Formula  Symmetry  Case  measured  Method  Remark  Result
Be and Si co-doped wurtzite AlN (16.7% and 16.7% of cation sites, respectively)  -  fully relaxed Al32Be8Si8N48 supercell, one special quasi-random structure  -  r2SCAN+rVV10  not checked against measurements  unit-cell parameter a 3.038 angstrom; c lattice parameter 4.872 angstrom
zinc blende Al0.75Sc0.25N with O on 12.5% of the anion sites and compensating vacancies on 4.17% of the cation sites  -  stress-free, one quasi-random Al34Sc12N42O6 cell  -  r²SCAN  not checked against measurements  unit-cell parameter a 4.493 angstrom
polar Pca2₁ ZrO2 containing Lu on 18.8% of cation sites together with compensating O-site vacancies on 4.69% of O sites  -  fully relaxed Zr26Lu6O61 supercell, one special quasi-random structure  -  HSE06  not checked against measurements; the polar phase is strongly distorted  unit-cell parameter a 5.232 angstrom; b-axis lattice parameter 5.117 angstrom; c lattice parameter 5.136 angstrom
perovskite BaSnO3  -  (001) film at -2% biaxial strain, space group I4/mcm, pseudocubic axes a ≤ b  -  LDA  not checked against measurements  cell parameter a 4.003 angstrom; unit cell parameter b 4.003 angstrom; unit cell parameter c 4.155 angstrom; V_cell/Z 66.60 Å³; mean octahedron–anion–octahedron bond angle 171.8 deg
Ga-substituted Al0.67Sc0.33N in the layered hexagonal phase, kept flat, with Ga at 16.7% cation-site occupancy  -  fully relaxed Al24Sc16Ga8N48 supercell, one special quasi-random structure  -  LDA  -  unit-cell parameter a 3.413 angstrom; c lattice parameter 4.290 angstrom
polar Pca2₁ Hf0.5Zr0.5O2 containing Sr on 3.12% of cation sites together with compensating O-site vacancies on 1.56% of O sites  -  (001) film, in-plane biaxial strain +1%, a single quasi-random Zr16Hf15SrO63 configuration  -  r²SCAN  not checked against measurements  unit-cell parameter a 5.331 angstrom; b-axis lattice parameter 5.108 angstrom; c lattice parameter 5.073 angstrom
Li and Ta co-doped wurtzite GaN (8.33% and 8.33% of cation sites, respectively)  -  fully relaxed Ga40Li4Ta4N48 supercell, one special quasi-random structure  -  PBEsol  not checked against measurements  unit-cell parameter a 3.223 angstrom; c lattice parameter 5.178 angstrom
polar Pca2₁ Hf0.5Zr0.5O2 containing Dy on 6.25% of cation sites together with compensating O-site vacancies on 1.56% of O sites  -  fully relaxed Hf15Zr15Dy2O63 supercell, one special quasi-random structure  -  r2SCAN+rVV10  not checked against measurements  unit-cell parameter a 5.265 angstrom; b-axis lattice parameter 5.056 angstrom; c lattice parameter 5.092 angstrom
Lu-substituted Al0.83Sc0.17N in the layered hexagonal phase, kept flat, with Lu at 4.17% cation-site occupancy  -  fully relaxed Al38Sc8Lu2N48 supercell, one special quasi-random structure  -  PBEsol  not checked against measurements  unit-cell parameter a 3.391 angstrom; c lattice parameter 4.252 angstrom
L12 ScPt3  -  -  a = 3.958 Å (diffraction)  r²SCAN  -  a-axis lattice constant 3.978 angstrom
rock salt Ga0.75Sc0.25N with Al on 33.3% of the cation sites  -  stress-free, one quasi-random Ga20Al16Sc12N48 cell  -  PBEsol  -  unit-cell parameter a 4.240 angstrom
wurtzite Al0.67Sc0.33N containing 8.33 at.% lanthanum relative to total cations  -  (0001) film, in-plane biaxial strain -3%, a single quasi-random Al28Sc16La4N48 configuration  -  r2SCAN+rVV10  not checked against measurements  unit-cell parameter a 3.229 angstrom; c lattice parameter 5.261 angstrom
rock salt GaN with Zn on 25% of the cation sites and Nb on 12.5% of the cation sites  -  stress-free, one quasi-random Ga30Zn12Nb6N48 cell  -  r2SCAN+rVV10  not checked against measurements  unit-cell parameter a 4.282 angstrom
B1-phase AlN with In occupying 25% of cation sites  -  fully relaxed Al36In12N48 supercell, one special quasi-random structure  -  LDA  not checked against measurements  unit-cell parameter a 4.194 angstrom
CaPt5  P6/mmm  -  a = 5.322, c = 4.368 Å (Cu5Ca type)  r²SCAN  -  a-axis lattice constant 5.3513 angstrom; unit-cell parameter c 4.3885 angstrom
LaPd  Cmcm  lattice constants a < c < b  a = 3.947, b = 11.036, c = 4.663 Å (Guinier powder diffraction, on the paper's own axes)  PBEsol  -  a-axis lattice constant 3.919 angstrom; unit-cell parameter b 10.936 angstrom; unit-cell parameter c 4.579 angstrom